DFT results

When rhombohedral In6IrO12 (R-3) is calculated with DFT (r2SCAN) (remark: without scattering by spins), the r2SCAN phonon thermal conductivity in the a direction at 300 K from Boltzmann transport theory is 3.44 W/(m K), the lattice thermal conductivity along the b axis at 300 K (BTE, r2SCAN) is 3.44 W/(m K), the r2SCAN BTE lattice thermal conductivity along c at 300 K is 4.99 W/(m K), the directionally averaged lattice thermal conductivity κ_l at 300 K for a monoisotopic composition (Peierls–Boltzmann equation, r2SCAN) is 3.96 W/(m K) and the largest eigenvalue of κ_lat (r2SCAN, phonon BTE, T = 300 K) is 4.99 W/(m K). We ran r²SCAN+rVV10 on trigonal PtSn3Se4S4 (P-3m1) and found that its net spin moment is 0.00 μB/atom. We ran r²SCAN+U, without spin-orbit coupling, over all directions on Tl2CoMnO6 (P21/c) and found that its m_e* is 0.30 m₀. We ran r²SCAN's bands fitted to HSE06's (with spin-orbit coupling) on rhombohedral As2Te2Se (R-3m) (temperature: 600, bands: hse06, carriers: electrons, doping: 19) and found that its energy gap E_g of the band structure used, at the HSE06+SOC level is 0.62 eV. We ran DFT (r2SCAN) on cubic Ba2BiMgO6 (Fm-3m) and found that its highest magnetic moment on any atom is 0.17 Bohr magnetons, its magnetization is 0.08 T, its abs(P(E_F)) is 100 % and its energy by which FM order is favored over the best competing order is 8 meV per magnetic atom. We ran DFT (r2SCAN) on full-Heusler Fe2TiGe and found that its volumetric mass density is 8.18 g/cm³, its formation energy with respect to competing phases is 95 meV per atom and its cohesive energy is 4.76 eV/atom. Experiment gives YTiO3 (Pnma) a volume of 11.55 Å³/atom (293 K, diffraction). We ran r²SCAN+U on perovskite YTiO3 (Pnma) and found that its average volume per atom is 11.6 Å3/atom. When rhombohedral Ba3La4O9 (R3) is calculated with DFT (r2SCAN), the hydrostatic piezoelectric coefficient d_h is 3.5 pC/N, the minimum principal piezoelectric strain coefficient for a field along the polar axis is -2.2 pC/N, the largest shear piezoelectric strain constant is 11.0 pC/N and the largest squared coupling factor of the thickness-shear mode is 1.5 %. When the (100) face of orthorhombic Cs4Zn2PbSn (Pmmn) is calculated with DFT (r2SCAN), the E_surf is 0.15 J m⁻². When triclinic Sc10O6Se9 (P-1) is calculated with r²SCAN+rVV10, the volumetric mass density is 4.68 g/cm³, the formation energy with respect to competing phases is 75 meV per atom and the cohesive energy is 6.01 eV/atom. When tetragonal Ti2CuSn4 (P4/mbm) is calculated with DFT (r2SCAN), the bulk modulus is 70 GPa. When Zr4B2BiS (P-6m2) is calculated with DFT (r2SCAN), the shear modulus G is 84 GPa and the Young's modulus E is 207 GPa. We ran r²SCAN+rVV10 on triclinic AgMgBe2AlTe5 (P1) and found that its bulk modulus is 51 GPa. We ran DFT (r2SCAN) on Pt6SbS11 (P2/m) (temperature: 300) and found that its largest eigenvalue of κ_lat (r2SCAN, phonon BTE, T = 300 K) is 64.58 W/(m K), its directionally averaged lattice thermal conductivity κ_l at 300 K for a monoisotopic composition (Peierls–Boltzmann equation, r2SCAN) is 31.07 W/(m K), its proportion of heat-carrying phonon scattering due to four-phonon interactions in an r2SCAN BTE calculation at 300 K is 6.0 %, its MFP below which phonons contribute 50% of κ_lat at 300 K (r²SCAN, BTE) is 134.9 nm, its r2SCAN phonon thermal conductivity in the a direction at 300 K from Boltzmann transport theory is 24.16 W/(m K) and its lattice thermal conductivity along the b axis at 300 K (BTE, r2SCAN) is 64.58 W/(m K). We ran r²SCAN+U on Cu3PdO4 (Cmmm) and found that its volumetric mass density is 6.67 g/cm³ and its formation energy with respect to competing phases is 12 meV per atom. When tetragonal Ir2Pt6BeSi3 (P-4m2) is calculated with DFT (r2SCAN), the bulk modulus is 241 GPa. When InTiNb2O6 (P63/mcm) is calculated with r²SCAN, from the Fermi surface, the mean plasma energy ħω_p is 2.28 eV. We ran Boltzmann equation in PET-MAD, on a structure that the potential relaxed and DFT didn't on tetragonal BeGa2SnP4 (I-4) (temperature: 300) and found that its fractional contribution of the wave-like channel to κ_ph at T = 300 K from the BTE using a machine-learning potential (MLP) is 0.17 %, its four-phonon scattering fraction for heat-carrying phonons at 300 K (BTE, MLIP) is 7.3 %, its phonon mean-free-path at a normalised accumulated thermal conductivity of 0.5 at 300 K (Peierls–Boltzmann equation, ML interatomic potential) is 510.2 nm, its lattice thermal conductivity along the a axis at 300 K from the Boltzmann transport equation with a machine learning interatomic potential is 34.29 W/(m K), its lattice contribution to the thermal conductivity along b at 300 K (Boltzmann transport, ML interatomic potential) is 34.29 W/(m K) and its κ_ph ∥ c (300 K, BTE, ML potential) is 28.03 W/(m K). We ran Boltzmann equation in r²SCAN on chalcopyrite BeSiN2 (I-42d) (temperature: 300) and found that its r2SCAN direction-averaged lattice thermal conductivity κ_L at 300 K is 179.0 W/(m K), its lowest directional κ_L at 300 K (r2SCAN, phonon BTE) is 166.30 W/(m K), its lattice thermal conductivity anisotropy ratio κ_max/κ_min at 300 K (BTE, r2SCAN) is 1.23, its mean relative phonon linewidth at 300 K (BTE, r2SCAN) is 0.15 % and its proportion of κ_L due to wave-like phonon tunnelling at 300 K (Boltzmann equation, r2SCAN) is 0.35 %. We ran DFT (r2SCAN) on orthorhombic CaYHf2N4 (Imma) and found that its formation energy is -1.90 eV/atom. We ran DFT (r2SCAN) on the (10-12) surface of PtTl (P6/mmm) and found that its E_surf is 0.73 J m⁻². We ran r²SCAN+rVV10 on tetragonal BeGaBSe4 (I-4) and found that its bulk modulus is 65 GPa. We ran DFT (r2SCAN) on NiMn3N4 (I4/mmm) and found that its formation energy is -0.37 eV/atom. When cubic CdTe3 (Im-3m) is calculated with DFT (r2SCAN), the shear modulus G is 21 GPa and the Young's modulus E is 56 GPa.